DFT results

## orthorhombic AsF3 [Pnma]
r²SCAN+D4 results
net magnetic moment μ: 0.00 μB/atom

## orthorhombic W4CeB5 [Cmcm]
PBE results
net magnetic moment μ: 0.00 μB/atom

## monoclinic Mn3CuNaSe4 [Cm]
r2SCAN results
ΔH_f: -0.87 eV/atom

## rhombohedral MoFeCl6 [R-3]
r²SCAN+U+rVV10 results
maximum atomic magnetic moment μ_max: 4.01 Bohr magnetons
saturation magnetic polarisation J_s: 0.13 T
energetic preference for ferromagnetism over the lowest-lying alternative ordering: -123.4 meV per magnetic atom

## orthorhombic Fe3MgO5 [Cmcm]
r²SCAN+U results
volumetric mass density: 5.04 g/cm³
formation energy ΔE_cp relative to the most competing phases: 67 meV per atom

## rhombohedral Pt2YLi2As2 [R-3m]
r2SCAN results
net magnetic moment μ: 0.00 μB/atom

## MnSnF4 [Fdd2]
r²SCAN+U+rVV10 results
largest altermagnetic band splitting: 0.23 eV
mean altermagnetic band splitting: 0.044 eV
energy of the lowest non-altermagnetic order relative to the lowest altermagnetic order: 2.9 meV per magnetic atom

## tetragonal AuTlCl2 [I4/mcm]
r²SCAN+rVV10 results
modulus of rigidity: 7 GPa
elastic modulus (E): 18 GPa

## YCuZn2Te4 [R3m]
r2SCAN results
ΔH_f: -0.81 eV/atom

## Ba2HfSe4 [I4/mmm]
HSE06 results
calculated lowest direct bandgap: 1.39 eV

## tetragonal IrSrBaH5 [P4/nmm]
HSE06 results
calculated lowest direct bandgap: 1.06 eV

## LaRhGe2 [Cmcm]
r2SCAN results
ΔH_f: -0.93 eV/atom

## tetragonal CdMgS2 [I-42d]
PBEsol results
ΔH_f: -1.02 eV/atom

## orthorhombic Mo2O3 [Immm]
r²SCAN+U results
net magnetic moment μ: 0.00 μB/atom

## orthorhombic HgAgSI [P2_12_12_1]
r²SCAN+D4 results
net magnetic moment μ: 0.00 μB/atom

## trigonal MnLi2TeO6 [P-31c]
HSE06 results
calculated band gap: 4.51 eV

## Hg3SeS2 [C2]
HSE06 results
calculated lowest direct bandgap: 1.80 eV

## Ta5W3PdS [P4/nmm]
PBE results
net magnetic moment μ: 0.00 μB/atom

## triclinic Pd2BrCl3 [P-1]
r²SCAN+rVV10 results
ΔH_f: -0.59 eV/atom

## orthorhombic MoCaO4 [Cmcm]
r2SCAN results
calculated lowest direct bandgap: 4.20 eV
expt.: MoCaO4 (I41/a): band gap = 3.87 eV (powder, optical band gap)

## cubic Pd3Sb [Fm-3m]
r²SCAN, harmonic results
r2SCAN frequency of the lowest optical mode at Γ (negative values denote imaginary frequencies): 124 cm-1
highest zone-centre mode frequency from r²SCAN, neglecting LO–TO splitting: 178 cm-1
r2SCAN frequency of the softest cell-doubling mode (imaginary shown as negative): -43 cm-1
largest imaginary phonon frequency (r2SCAN, given as negative, 0 if none): -43 cm-1
ω_max (r2SCAN): 188 cm-1

## LuCoZnGa4 [P4/mmm]
r2SCAN results
net magnetic moment μ: 0.00 μB/atom

## trigonal MnSr4O5 [P3m1]
r²SCAN+U results
net magnetic moment μ: 0.00 μB/atom

## orthorhombic SbSeI [Pnma]
an optimally tuned hybrid (PBE-based, with a spin-orbit correction) results
offset of the lowest direct gap above the band gap, calculated with the optimally tuned hybrid: 0.06 eV